formula; symmetry; functional; result; expt.
monoclinic SrSnS2; #14; r2SCAN+rVV10; ΔEf -1.5 eV/atom; -
tetragonal IrVO4; #113; PBE; bulk modulus 239 GPa; -
Mn4Cu2CdP4; Pmm2; r2SCAN; volume per atom 17 A^3/atom; -
Tl2Pt3SeS3; Cm; r2SCAN+rVV10; bulk modulus 80 GPa; -
hexagonal HoHg2; #191; PBE; volume per atom 24 A^3/atom; volume 23.07 Å³/atom (diffraction)
tetragonal Ta3ReTe2; #99; r2SCAN+rVV10; "volumetric mass density 13.13 g/cm^3; decomposition energy (negative if stable) 244 meV/atom; E_coh per atom 6.52 eV/atom; density of states at the Fermi level 0.51 per eV per atom"; -
monoclinic CoCr5S8; #10; r2SCAN; volume per atom 16 A^3/atom; -
tetragonal MnSn2; #140; r2SCAN; bulk modulus 56 GPa; -
tetragonal Sc2ZrSi2; #127; r2SCAN; volume per atom 19 A^3/atom; -
VP2O7; P21; r2SCAN; "volumetric mass density 2.97 g/cm^3; decomposition energy (negative if stable) -6 meV/atom; E_coh per atom 5.56 eV/atom"; -
cubic NaTl2AlF6; #225; HSE06; ΔEf -2.8 eV/atom; -
monoclinic RbHgS; #15; r2SCAN+rVV10; calculated lowest direct bandgap 2.50 eV; -
hexagonal YI3; #194; HSE06+D3; ΔEf -1.5 eV/atom; YI3 (R-3): formation enthalpy -147.4 kcal/mol, or -1.598 eV/atom (298 K)
triclinic Na2Fe3O6; #2; r2SCAN; magnetization M 0.0 μ_B/atom; -
triclinic ordered Cs0.5Rb0.5NbO3; #2; r2SCAN; "shear elastic modulus 17 GPa; E-modulus 43 GPa"; -
monoclinic Na4BiAlO6; #5; r2SCAN; "shear elastic modulus 64.1 GPa; E-modulus 157 GPa"; -
BaCdSi; I41md; r2SCAN; volume per atom 30 A^3/atom; -
monoclinic Gd4Sc2O9; #12; r2SCAN; ΔEf -3.7 eV/atom; -
β-KBiS2; -; r2SCAN+rVV10; volume per atom 27 A^3/atom; volume 27.18 Å³/atom (293 K, diffraction)
monoclinic SrSO3; #11; PBE; calculated lowest direct bandgap 4.46 eV; -
monoclinic ordered KSn0.5Ge0.5F3; #6; HSE06; calculated lowest direct bandgap 4.95 eV; -
Li5CuS3; P3m1; an optimally tuned hybrid (PBE-based, with a spin-orbit correction); offset of the lowest direct gap above the band gap, calculated with the optimally tuned hybrid 0.12 eV; -
HgIn2S4; Fd-3m; PBE; volume per atom 24 A^3/atom; volume 22.57 Å³/atom (diffraction)
tetragonal ordered Hg0.5Cd0.5Se; #115; HSE06; calculated lowest direct bandgap 0.64 eV; -